At the DFT-PBEsol level, rhombohedral Rb4SnP2 (R-3m) shows an atomic volume of 40.4 Å³ per atom.
At the WC level, cubic WO2 (Fm-3m) (pressurized to 10 GPa) shows a calculated band gap of 0.00 eV.
According to DFT (r2SCAN), tetragonal LaNiBi2 (P4/nmm) has an atomic volume of 26.3 Å³ per atom.
At the HSE12s level, tetragonal Hf2Ge (I4/mcm) shows a calculated band gap of 0.00 eV. In experiments on Hf2Ge (I4/mcm), the band gap is 0 eV (metallic, no gap).
According to PBE0, rhombohedral Lu2Y2GaN5 (R-3m) has a frequency of the lowest Γ-point optical mode (negative values denote imaginary frequencies) of 50.14 cm⁻¹.
According to DFT (r2SCAN), Nb2MoRh (Fm-3m) has a DOS within ~0.2 eV of E_F of 1.023 states/eV per atom, an average v_F of 3.615 10⁵ m/s, a polarization-averaged intraband plasma energy of 5.428 eV and a ⟨ρλ⟩ (orientational average) of 7.675 10⁻¹⁶ Ω m².
At the DFT (r2SCAN) level, B5N4P (I-4) (+0.8% uniaxial strain along [001]) shows an a-axis length of 6.040 Å, a unit-cell parameter c of 3.854 Å, a mass density of 3.332 g/cc, an average nearest-neighbor distance of 1.621 Å, a shortest B–neighbor distance in the first coordination shell of 1.592 Å and a longest B–neighbour distance in the first coordination sphere of 1.843 Å.
According to hybrid DFT (HSE06), CdHgZn6Se8 (P3m1) (on the lattice of CdHgZn6S8) has a calculated band gap of 1.58 eV.
According to DFT-PBEsol, WCu6Sn (P4/mmm) has a bulk elastic modulus of 162 GPa.
At the DFT (r2SCAN) level, ZnHgSe2 (Cm) (-1% uniaxial strain along [001]) shows a longest Se–neighbour distance in the first coordination sphere of 2.674 Å and a mean transverse strain ε_trans of 0.338 %.
According to hybrid DFT (HSE06), Ga5AlN4As2 (P3m1) has a heat of formation of -0.03 eV/atom.
According to DFT-PBEsol, corundum V2O3 (R-3c) (+1% biaxial strain in the (11-20) plane) has an a-axis length of 4.799 Å, a unit-cell parameter c of 14.37 Å, a mass density of 5.263 g/cc, an average nearest-neighbor distance of 1.952 Å, a shortest O–neighbor distance in the first coordination shell of 1.951 Å and a longest O–neighbour distance in the first coordination sphere of 2.019 Å. As measured, unstrained V2O3 (corundum, R-3c) has a = 4.952, c = 14.003 Å (single crystal, metallic phase) and a density of 4.87 g/cm³ (given as specific gravity).
At the DFT-PBEsol level, orthorhombic LaRuRh (Imma) shows a bulk elastic modulus of 155 GPa.
At the DFT-PBEsol level, tetragonal Ti2NiAg (P4/mmm) (lattice parameters set to Sc2NiAg values) shows a net spin moment of 0.34 μ_B/atom.
According to DFT (r2SCAN), tetragonal TaPt6Sn (P4/mmm) has an atomic volume of 16.0 Å³ per atom.
At the OFR2 level, Ti2Si (P-62m) shows an atomic volume of 15.5 Å³ per atom.
At the DFT (r2SCAN) level, orthorhombic Ta2PtPd (Cmmm) ((001) biaxial strain, ε = +1%) shows a longest Pt–neighbour distance in the first coordination sphere of 2.868 Å and a lattice strain Δd/d_0 of the (001) planes of -0.583 %.
According to LDA+SOC, hexagonal Ba2CuZnSn2 (P-6m2) has a DOS within ~0.2 eV of E_F of 0.559 states/eV per atom.
At the DFT-PBEsol level, VMo2 (P-3m1) shows a bulk elastic modulus of 255 GPa.
According to DFT-PBEsol, SnB2TiO6 (R-3) (remark: without LO-TO splitting) has a maximum zone-center phonon frequency (no LO-TO splitting) of 1209 cm⁻¹.
At the DFT (LDA) level, rhombohedral W3Mo (R-3m) shows a calculated band gap of 0.00 eV.
At the DFT-PBEsol level, rhombohedral InGa2B2As5 (R3m) shows a single-crystal elastic constant C44 of 43.18 GPa, a Poisson's ratio (Voigt–Reuss–Hill average) of 0.260, an empirically estimated Vickers hardness of 6.797 GPa, a speed of sound (longitudinal, polycrystalline) of 5.058 km s⁻¹, a S-wave velocity of the polycrystalline material of 2.880 km s⁻¹ and a θ_D^el of 351.6 K.
According to PET-OMAD-S (machine-learned potential), monoclinic BaAs2Bi (C2/m) (remark: without LO-TO splitting) has a maximum zone-center phonon frequency (no LO-TO splitting) of 220 cm⁻¹.
At the DFT-PBEsol level, monoclinic BaSr5Se3Te3 (Cm) shows a static ε_r of 12.1.
At the DFT-PBEsol level, tetragonal Mn2AuGe (P4/mmm) shows a single-crystal elastic constant C12 of 124.5 GPa, a single-crystal elastic constant C13 of 120.5 GPa, a single-crystal elastic constant C33 of 234.3 GPa, a single-crystal elastic constant C44 of 74.27 GPa, a maximum atom-resolved spin moment of 2.711 Bohr magnetons and a Poisson's ratio (Voigt–Reuss–Hill average) of 0.319.
According to hybrid DFT (HSE06), trigonal CoCu2 (P-3m1) has a net spin moment of 0.70 μ_B/atom.
According to PET-OMAD-S (machine-learned potential), hexagonal CsZnAs (P6_3/mmc) (remark: without LO-TO splitting) has a maximum zone-center phonon frequency (no LO-TO splitting) of 235 cm⁻¹.
According to DFT-PBEsol, rhombohedral CdHgS2 (R3m) has a frequency of the lowest Γ-point optical mode (negative values denote imaginary frequencies) of 22.78 cm⁻¹.
According to DFT-PBEsol, orthorhombic Sc2Pd2AgAu (Amm2) has a DOS within ~0.4 eV of E_F of 0.540 states/eV per atom, a frequency of the highest optical mode at Γ in the computed cell of 244.6 cm⁻¹ and a ΔE_mix vs. I4mm ScPdAg and I4mm ScPdAu of -5.765 meV atom⁻¹.
At the DFT-PBEsol level, Ta3TiCN3 (Pm) (remark: without LO-TO splitting) shows a maximum zone-center phonon frequency (no LO-TO splitting) of 698 cm⁻¹.
According to GW (G0W0@HSE06), 2H beta-GaSe (pressurized to 1 GPa) has a calculated band gap of 2.17 eV. Experimentally, GaSe (P63/mmc) at ambient pressure has a band gap of 2.0 eV.
At the PET-MAD-S 1.6 (machine-learned potential) level, monoclinic Rb2Cs2Zn4AsP3 (Cm) shows a Voigt–Reuss–Hill shear modulus of 26.93 GPa, an E_Hill of 65.11 GPa, a frequency of the highest optical mode at Γ in the computed cell of 328.4 cm⁻¹, a ΔE_mix vs. P-3m1 RbCsZn2P2 and P-3m1 RbCsZn2As2 of 3.420 meV atom⁻¹, a Poisson's ratio (Voigt–Reuss–Hill average) of 0.209 and a speed of sound (longitudinal, polycrystalline) of 4.103 km s⁻¹.